Within r²SCAN, Re substituting for Si in Zn2SiO4 (I-42d) (1 in 4) (remark: doubtful) is found to have a largest single-site spin moment (m_max) of 0.524 μ_B. Within AM05, the MgAg₃(0001) surface (P6₃/mmc) (9.5 Å thick film) (remark: doubtful: it includes the strain energy of another functional's geometry) is found to have a specific surface energy of 1.0 J m⁻². Within GGA-PBEsol, the CaWO₄(010) surface (P2/c) (5.8 Å thick film) is found to have a specific surface energy of 0.3 J m⁻². Within HSE, the Y₂Sc₃(110) surface (I4/mmm) (4.8 Å thick film) is found to have a workfunction of 2.6 eV. A neutral strontium vacancy defect in Sr₂Au₃AgGa₄ (P4̄m2) (pure-element reservoirs, 30-atom supercell) was studied in vdW-DF-C09 (remark: doubtful: it includes the strain energy of another functional's geometry), where its energy of formation equals 4.0 eV. Within HISS, cadmium replacing silver in PtAgBi₆ (R3̄) (1 out of 4) (remark: doubtful) is found to have a density of electronic states g(E) within roughly 0.4 eV on either side of the Fermi level of 0.390 states/eV per atom. Within BLYP, cadmium replacing lithium in Li₂BaMg₂Si₂ (R3̄m) (1 out of 14) (remark: doubtful: it includes the strain energy of another functional's geometry) is found to have an energy of substitution of 0.7 eV. Within r2SCAN+D3(BJ)-ATM, a neutral sulfur vacancy defect in BeCdSSe (P3m1) (pure-element reservoirs, 36-atom supercell) is found to have an energy of formation of 3.6 eV. Within r2SCAN+rVV10, indium replacing magnesium in lithium niobate-type MgTiO₃ (1 out of 8) is found to have a calculated widest gap in the density of states around EF of 3.765 eV and a calculated energy gap between occupied and unoccupied states of 0.000 eV. In the lab, undoped MgTiO3 (geikielite, R-3) shows a band gap of 3.7 eV. the InAl₃PAs₃(112̄0) surface (R3m) (4.1 Å thick film) was studied in HISS (remark: doubtful: it includes the strain energy of another functional's geometry), where its specific surface energy equals 0.7 J m⁻². Within HSE, wadsleyite (Mg₂SiO₄) is found to have an a-axis length of 5.697 Å, a lattice parameter b of 11.43 Å and a c-axis lattice parameter of 8.251 Å. In experiments on Mg2SiO4 (Imma), a = 5.698, b = 11.438, c = 8.257 Å (diffraction, on the paper's own axes). Mg₂Al₃GaO₈ (R3̄m) was studied in SevenNet-l3i5 (machine-learned potential), where its transverse acoustic velocity vT in polycrystalline form equals 4.766 km s⁻¹ and its Debye temperature ΘD from the average sound velocity equals 734.3 K. Within DFT-LDA, Ir₂CuZn (P4mm) is found to have a density of electronic states g(E) within roughly 0.2 eV on either side of the Fermi level of 0.758 states/eV per atom and an average vF of 3.553 10⁵ m/s. Within SG4, a neutral rhodium vacancy defect (site 3 of 3) in Rh₅PtAl₆ (Cmmm) (pure-element reservoirs, 36-atom supercell) (remark: doubtful: it includes the strain energy of another functional's geometry) is found to have an energy of formation of 2.1 eV. the Ga₂NP(010) surface (Cm) (7.0 Å thick film) was studied in HSE, where its specific surface energy equals 0.6 J m⁻². Cd₃HgZnS₅ (R3m) was studied in r2SCAN+D3(BJ)-ATM, where its volume per atom equals 24 Å3/atom.